Calculated properties

BaSb2O6 (P-31m, trigonal) / HSE06 / calculated Eg^dir 4.94 eV / calculated Eg^SOC 4.83 eV
SrCuSF (P4/nmm, tetragonal) / HSE06 / calculated Eg^dir 2.87 eV / calculated Eg^SOC 2.86 eV [measured: band gap 3.1 eV]
SrIn2Te2Se2 (F222, orthorhombic) / HSE06 / calculated Eg^dir 2.51 eV
AgSbSO2F6 (P21/c, monoclinic) / HSE06 / calculated Eg^dir 4.29 eV
orthorhombic LaYO3 / HSE06 / calculated Eg^dir 6.34 eV / calculated Eg^SOC 6.31 eV
Zn4Te3Se (P-43m) / HSE06 / calculated Eg^dir 2.09 eV
monoclinic Sr2MnMoO6 / r2SCAN+U / calculated Eg^dir 1.36 eV
Cd3Te2Se (Cc, monoclinic) / HSE06 / calculated Eg^dir 1.47 eV / calculated Eg^SOC 1.23 eV